Calculated properties

Zr2HfN4 in #63
functional: r²SCANh
computed smallest direct gap: 1.02 eV
computed band gap in the presence of spin-orbit coupling: 0.79 eV
volumetric mass density: 8.18 g/cc
energy relative to competing phases: 59 meV atom⁻¹

CaGe2O5 in Pbam
functional: HSE06
computed smallest direct gap: 4.89 eV
computed band gap in the presence of spin-orbit coupling: 4.89 eV
volumetric mass density: 5.07 g/cc
energy relative to competing phases: 5 meV atom⁻¹
measured: CaGe2O5 (phase not stated): density 4.86 g/cm³

Y6TeO12 in R-3
functional: HSE06
computed smallest direct gap: 4.91 eV
computed band gap in the presence of spin-orbit coupling: 4.76 eV

GeAs4Se7 in P-3m1
functional: HSE06
computed smallest direct gap: 0.61 eV
computed band gap in the presence of spin-orbit coupling: 0.54 eV

Ga2Ca2O2Se3 in #62
functional: HSE06
computed smallest direct gap: 2.99 eV

vacancy-ordered double perovskite cesium hafnium iodide
functional: HSE06
computed smallest direct gap: 3.05 eV
computed band gap in the presence of spin-orbit coupling: 2.79 eV

orthorhombic perovskite RhPrO3
functional: HSE06
remark: 4f levels left out
computed smallest direct gap: 2.20 eV
computed band gap in the presence of spin-orbit coupling: 2.19 eV

GaBe2CuSe4 in #121
functional: HSE06
computed smallest direct gap: 2.87 eV
computed band gap in the presence of spin-orbit coupling: 2.67 eV

SrSbO3 in #14
functional: HSE06
computed smallest direct gap: 2.87 eV
computed band gap in the presence of spin-orbit coupling: 1.97 eV

CaIn2O4 in Pnma
functional: HSEsol
computed smallest direct gap: 3.65 eV
computed band gap in the presence of spin-orbit coupling: 3.64 eV
volumetric mass density: 6.48 g/cc
energy relative to competing phases: -20 meV atom⁻¹
measured: band gap 3.88 eV (orthorhombic, powder, diffuse reflectance), band gap 3.2 eV (powder, approximate, RuO2-loaded photocatalyst)

Bi2MgSr2 in #36
functional: HSE06
computed smallest direct gap: 1.01 eV
computed band gap in the presence of spin-orbit coupling: 0.47 eV

Mo5Cu4O17 in #2
functional: r²SCAN+U
computed smallest direct gap: 0.91 eV

WCoSmNaO6 in #4
functional: HSE06
remark: 4f levels left out
computed smallest direct gap: 3.41 eV
computed band gap in the presence of spin-orbit coupling: 3.34 eV

RbAsH2 in #59
functional: HSE06
computed smallest direct gap: 2.49 eV

lead manganite in #15
functional: r²SCAN
computed smallest direct gap: 1.52 eV

SnCa2Br6 in #166
functional: HSE06
computed smallest direct gap: 3.25 eV

B-type dysprosium oxide
functional: HSE06
remark: 4f levels left out
computed smallest direct gap: 5.76 eV
measured: Dy2O3 (Ia-3): band gap 5.0 eV

Sm2As4O9 in #2
functional: HSE06
remark: 4f levels left out
computed smallest direct gap: 4.47 eV

InSbTe3 in R3m
functional: r²SCANh
computed smallest direct gap: 1.18 eV
computed band gap in the presence of spin-orbit coupling: 0.43 eV
volumetric mass density: 6.18 g/cc
energy relative to competing phases: 38 meV atom⁻¹

tetragonal lead titanate
functional: HSE06
computed smallest direct gap: 3.58 eV
computed band gap in the presence of spin-orbit coupling: 2.91 eV

beta-GaS in P63/mmc
functional: HSE06
computed smallest direct gap: 2.61 eV
measured: smallest direct gap 3.05 eV

Pb3GeS4 in #6
functional: HSE06
computed smallest direct gap: 1.82 eV
computed band gap in the presence of spin-orbit coupling: 1.28 eV

ZnCu2SiTeS3 in #1
functional: HSE06+D3
computed smallest direct gap: 2.43 eV
computed band gap in the presence of spin-orbit coupling: 2.37 eV
volumetric mass density: 4.77 g/cc
energy relative to competing phases: 36 meV atom⁻¹

malayaite (SnCaSiO5)
functional: HSE06
computed smallest direct gap: 5.46 eV
computed band gap in the presence of spin-orbit coupling: 5.35 eV
volumetric mass density: 4.51 g/cc
energy relative to competing phases: 3 meV atom⁻¹
measured: density 4.3 g/cm³ (malayaite)